Computed values

Ba₂Pt₃Ga [Pmm2]; DFT-PBEsol; atomic volume 25.3 Å3/atom
ZrSiC₂ [P3m1], at a pressure of 7.5 GPa; DFT-r2SCAN; lowest Γ-point phonon frequency excluding acoustic modes (imaginary reported as negative) 174.6 cm-1; Tr(κL)/3 at room temperature 44.17 W/(m·K); lattice thermal conductivity perpendicular to the c axis at room temperature 52.88 W/(m·K); average lattice thermal conductivity of the isotopically pure crystal at room temperature 46.98 W/(m·K)
In₂Ga₂As₃Sb [P3m1], at a pressure of 1.5 GPa; GAM; lowest Γ-point phonon frequency excluding acoustic modes (imaginary reported as negative) 30.66 cm-1
ZrAu₂ [I4/mmm]; DFT-r2SCAN; E_f -0.64 eV atom⁻¹
PtCuAl [Ama2]; DFT-PBEsol; lowest Γ-point phonon frequency excluding acoustic modes (imaginary reported as negative) 90.03 cm-1; λe-ph 0.374; electron mean free path (EMFP) at room temperature 9.862 nm
La₂CuSi [Pmmm]; DFT-PBEsol; longitudinal sound speed in the polycrystalline material 3.823 km s⁻¹; polycrystalline shear wave velocity 1.965 km s⁻¹; Debye characteristic temperature from elastic data 228.4 K
CsCdBi [P4/nmm], +3.6% [100]/[001] shear strain; DFT-PBEsol; average DOS within approximately ±0.2 eV of the Fermi level 0.128 states/eV per atom; strain energy 0.708 meV/atom; τ 0.184 GPa
TaTiSiC₃ [P3m1]; MACE-MPA-0 (machine-learned potential); atomic volume 12.5 Å3/atom
TiNb₅N₆ [R32]; DFT-r2SCAN; atomic volume 10.7 Å3/atom
orthorhombic BaSi2 [Pnma], +1.5% uniaxial strain along [001], other dimensions held; DFT-PBEsol (remark: without LO-TO splitting); top zone-centre optical mode 484 cm-1; vs measured: BaSi2 (orthorhombic, Pnma): highest zone-centre phonon = 486 cm⁻¹ (film, Raman microscopy)
RbPtO₆Cl [P312], [0001] axis strained uniaxially by -1%; DFT-HSE06; theoretical lowest direct bandgap 3.424 eV
AlAs (aluminum arsenide); WC; theoretical electronic band gap 1.34 eV; vs measured: band gap = 2.16 eV (298 K)